DFT results

[DFT (r2SCAN)] Y7Au3 (space group P63mc): average volume per atom = 28.2 Å³ per atom
[r²SCAN+U] elpasolite F6FeNaRb2: average volume per atom = 15.1 Å³ per atom [expt.: volume 15.15 Å³/atom (293 K, diffraction)]
[DFT (r2SCAN)] orthorhombic Ge3Y (space group Pmma): average volume per atom = 20.8 Å³ per atom
[r²SCAN+rVV10] Sr2Mg17 (space group R-3m): average volume per atom = 25.6 Å³ per atom [expt.: Sr2Mg17 (P63/mmc): volume 26.19 Å³/atom (diffraction)]
[DFT (r2SCAN)] orthorhombic Lu7Pd2Te2 (space group Imm2): average volume per atom = 25.4 Å³ per atom [expt.: volume 25.34 Å³/atom (diffraction)]
[DFT (r2SCAN)] orthorhombic MgPtSi (space group Pnma): average volume per atom = 16.0 Å³ per atom
[DFT (r2SCAN)] hexagonal Al2Th (space group P6/mmm): average volume per atom = 23.4 Å³ per atom [expt.: volume 23.13 Å³/atom (diffraction)]
[DFT (r2SCAN)] MgTiN2 (space group Cm): average volume per atom = 9.8 Å³ per atom
[DFT (r2SCAN)] cubic Co7NiSi16 (space group Fm-3m): average volume per atom = 12.5 Å³ per atom
[DFT (r2SCAN)] inverse perovskite CInTi3: average volume per atom = 15.2 Å³ per atom
[DFT (r2SCAN)] Ba24TiNb15O64 (space group R3m): average volume per atom = 17.4 Å³ per atom
[r²SCAN+U+rVV10] triclinic F36MnMo3O4Sb4 (space group P1): average volume per atom = 13.9 Å³ per atom